Computed values

When the (110) surface of Ti3IrO in Cmcm is calculated with DFT-r2SCAN, the surface energy γ is 2.22 J/m^2.
When Cu11Au7Si2 in P4/mmm is calculated with DFT-r2SCAN, the formation energy per atom is -0.03 eV/atom.
We ran r2SCAN+U on Fe₃Sb₂O₁₀ in P4₂/mnm and found that its volume per atom is 10.9 Å^3/atom.
When iron palladium in P4/nmm is calculated with DFT-r2SCAN, the site magnetic moment (max.) is 3.19 Bohr magnetons, the magnetization is 1.44 T, the modulus of the electron spin polarization P(EF) is 61 % and the energy advantage of parallel spin alignment over the best alternative arrangement is 7 meV per magnetic atom. Measurements on FePd (L1_0, P4/mmm) find a saturation magnetisation of 1.37 T (298 K). Measurements on FePd (P4/mmm) find an ordered moment of 3.01 μB (for Fe, extrapolated from room temperature to 0 K, by neutron diffraction).